Calculated properties

optB86b-vdW gives the Lu-Au-In compound LuAu$_{2}$In$_{2}$ in I4/mmm (remark: doubtful) a DOS within ~0.2 eV of E$_{F}$ of 0.442 states/eV per atom. TPSS predicts that the Li-Ni compound Li$_{5}$Ni in P-62m has a DOS within ~0.2 eV of E$_{F}$ of 0.386 states/eV per atom. r²SCAN+rVV10 predicts that the Ca-Co-Au compound Ca$_{2}$Co$_{3}$Au in R-3m has a DOS within ~0.2 eV of E$_{F}$ of 0.611 states/eV per atom, a spin polarization P close to the Fermi level of -60.19 % and a maximum local spin moment of 1.670 μ_B. PBEsol predicts that CuSiAsTe in R3m has a DOS within ~0.2 eV of E$_{F}$ of 0.296 states/eV per atom and a mean Fermi velocity ⟨v$_{F}$⟩ of 4.198 10⁵ m/s. mBEEF predicts that TaTi4CN4 in P3m1 (remark: doubtful: the run may have ended in a false, metastable or unconverged electronic or spin state) has a DOS within ~0.2 eV of E$_{F}$ of 0.366 states/eV per atom, a spin polarization P close to the Fermi level of 38.82 % and a maximum local spin moment of 0.782 μ_B. r²SCAN predicts that Hf4NiZn in Cmmm (on the lattice of Hf4PdZn) has a DOS within ~0.2 eV of E$_{F}$ of 0.541 states/eV per atom. LDA predicts that Ta2Zr4C3 in P3m1 has a DOS within ~0.2 eV of E$_{F}$ of 0.979 states/eV per atom. MVS gives zinc tungsten fluoride (ZnWF$_{6}$) in R-3 a DOS within ~0.2 eV of E$_{F}$ of 1.239 states/eV per atom. r²SCAN predicts that the Mg-Li compound MgLi$_{5}$ in P-62m (lattice fixed to that of MgSn$_{5}$) has a DOS within ~0.2 eV of E$_{F}$ of 0.479 states/eV per atom. vdW-DF3-opt2 gives Mg2ScZrAu2Cu2 in P-4m2 (on the lattice of Mg2ScZrAu2Ag2) a DOS within ~0.2 eV of E$_{F}$ of 0.649 states/eV per atom. TM predicts that zirconium aluminum silicide (ZrAl$_{2}$Si) in I4/mmm has a DOS within ~0.2 eV of E$_{F}$ of 0.420 states/eV per atom, a mean Fermi velocity ⟨v$_{F}$⟩ of 5.142 10⁵ m/s, a ħω_p (directional average) of 4.812 eV, an ω$_{p}$ (basal plane) of 4.474 eV, a c-axis unscreened plasma energy of 5.424 eV and a ρ$_{0λ}$ averaged over transport directions of 12.61 10⁻¹⁶ Ω m². optB88-vdW gives niobium boride (NbB$_{3}$) in R-3m a DOS within ~0.2 eV of E$_{F}$ of 0.421 states/eV per atom. PBEsol gives GaAl4N2As3 in R3m (+1.5% biaxial strain in the (0001) plane) a DOS within ~0.2 eV of E$_{F}$ of 0.060 states/eV per atom, a strain energy per atom of 4.149 meV atom⁻¹ and a ⟨σ$_{∥}$⟩ (tension positive) of 2.521 GPa. r²SCAN gives C54 TiSi$_{2}$ (uniaxially strained by -1.2% along [001]) a DOS within ~0.2 eV of E$_{F}$ of 0.340 states/eV per atom, a ħω_p (directional average) of 5.350 eV, a ρ$_{0λ}$ averaged over transport directions of 12.04 10⁻¹⁶ Ω m² and a longitudinal stress in uniaxial tension (+) or compression (−) of -4.803 GPa. In experiments on unstrained TiSi2 (Fddd), the plasma energy is 4.2 eV (Drude fit to optical constants). v2-sregTM gives the Ta-Ru-Co compound TaRuCo in P6$_{3}$/mmc (uniaxially strained by +3% along [0001]) a DOS within ~0.2 eV of E$_{F}$ of 0.634 states/eV per atom. LDA gives strontium silver oxide (SrAgO$_{2}$) in P4/mmm a DOS within ~0.2 eV of E$_{F}$ of 0.150 states/eV per atom and a mean Fermi velocity ⟨v$_{F}$⟩ of 8.411 10⁵ m/s.